DFT results

Task: estimate the DD-r2SCANH with spin-orbit coupling result for monoclinic H1 K2 Nb1 O4 in Cm, monoclinic.
Answer: Eg^dir − Eg (DD-r2SCANH) 0.78 eV

Task: estimate the r2SCAN meta-GGA result for cubic Ba1 Co1 H6 Na1 in F-43m, cubic.
Answer: D_calc 3.45 g/cc, ΔE vs. competing phases -26 meV per atom and cohesive energy per atom 2.88 eV atom⁻¹

Task: estimate the HSE06 hybrid DFT result for tetragonal cadmium orthosilicate in I4/mmm, tetragonal.
Answer: cell volume per atom 10.4 Å³ per atom

Q: What does r2SCAN+rVV10 give for orthorhombic Ca2 Mg1 P2 in Pnma, orthorhombic (remark: without LO-TO splitting)?
A: The top zone-centre optical mode is 368 1/cm.

Q: What does r2SCAN+D4 give for monoclinic F7 Hg2 Sb1 in C2/m, monoclinic?
A: The formation energy from the elements is -2.09 eV atom⁻¹.

Q: What does HSE06 hybrid DFT give for tetragonal dipotassium pentafluoroaluminate in P4/mmm, tetragonal?
A: The calculated bandgap energy is 8.78 eV.

Q: What does optB86b-vdW give for rhombohedral P1 Te2 Ti2 in R-3m, rhombohedral?
A: The D_calc is 5.85 g/cc, the ΔE vs. competing phases is -18 meV per atom and the DOS at EF is 0.48 per eV per atom.

Task: estimate the r2SCAN meta-GGA result for hexagonal Cs1 K1 O2 in P63/mmc, hexagonal.
Answer: cell volume per atom 21.8 Å³ per atom

Q: What does r2SCAN+rVV10 give for trigonal As1 Br1 Ga1 in P-3m1, trigonal?
A: The mean in-plane effective mass of electrons me* is 0.11 m_0.

Task: estimate the r2SCAN meta-GGA result for tetragonal Lu1 Pt2 Si2 in I4/mmm, tetragonal.
Answer: formation energy from the elements -1.02 eV atom⁻¹

Q: What does r2SCAN meta-GGA give for BaNi2Ge2 in Pnma?
A: The degree of current spin polarization (negative when minority-spin dominated) is 0.0 %.

Q: What does r2SCAN meta-GGA give for monoclinic F5 Na3 O1 Ti1 in P21, monoclinic?
A: The static dielectric constant κ is 8.6.

Task: estimate the DFT (PBE) result for cubic In1 Ru1 Sc2 in Fm-3m, cubic.
Answer: cell volume per atom 19.3 Å³ per atom
Experimentally, In1 Ru1 Sc2 (P4/mmm) has a volume of 19.23 Å³/atom (293 K, diffraction).

Q: What does anisotropic Eliashberg theory in PBEsol give for trigonal C1 Sc2 Tl2 in P-3m1, trigonal?
A: The anisotropic Eliashberg Tc is 0.0 K.

Q: What does r2SCAN+rVV10 give for trigonal Ag2 Br6 Zr1 in P-31c, trigonal?
A: The formation energy from the elements is -1.06 eV atom⁻¹.

Q: What does a symmetry test for piezoelectricity give for cubic Cs2 F6 Na1 Sb1 in Fm-3m, cubic?
A: The absolute value of the piezoelectric charge constant d33 along the c axis is 0.0 pC/N, the maximum electromechanical coupling coefficient k_t² is 0.0 %, the maximum longitudinal piezoelectric coefficient d33 is 0.0 pC/N, the largest e33 over all crystal orientations is 0.00 C m⁻², the maximum e31,f is 0.00 C m⁻² and the maximum piezoelectric voltage constant g33 is 0 mV m/N.

Task: estimate the r2SCAN meta-GGA result for rhombohedral C3 Ca3 Co1 N3 in R-3c, rhombohedral.
Answer: net magnetization 0.00 Bohr magnetons per atom

Task: estimate the r2SCAN meta-GGA result for trigonal Ga1 I3 Mg2 Te2 in P3m1, trigonal.
Answer: high-frequency dielectric constant ε∞ (r2SCAN) 5.34

Task: estimate the an independent-particle absorption spectrum (r2SCAN, shifted to G0W0's gap) result for tetragonal K4 S1 Se1 in P4/mmm, tetragonal (gap: G0W0, wavelength: 589, thickness: 500).
Answer: calculated offset of the absorption edge above Eg 0.19 eV, refractive index n (λ = 589 nm) 1.74 and birefringence at a wavelength of 589 nm 0.001

Task: estimate the r2SCAN+D3 result for trigonal As2 Nb1 S2 in P3m1, trigonal.
Answer: D_calc 4.97 g/cc, ΔE vs. competing phases 16 meV per atom and DOS at EF 0.61 per eV per atom

Task: estimate the r2SCAN+rVV10 result for defect chalcopyrite HgGa2S4 in I-4.
Answer: formation energy from the elements -0.68 eV atom⁻¹

Q: What does r2SCAN+rVV10 give for rhombohedral Ga1 Sb1 Te1 Zn1 in R3m, rhombohedral?
A: The formation energy from the elements is -0.21 eV atom⁻¹.

Q: What does linear response in PBEsol give for Ti3Si in Pm-3n?
A: The electron-phonon coupling constant λ is 1.20.

Q: What does r2SCAN meta-GGA give for tetragonal Ba3 H2 I2 Te1 in I4mm, tetragonal?
A: The net magnetization is 0.00 Bohr magnetons per atom.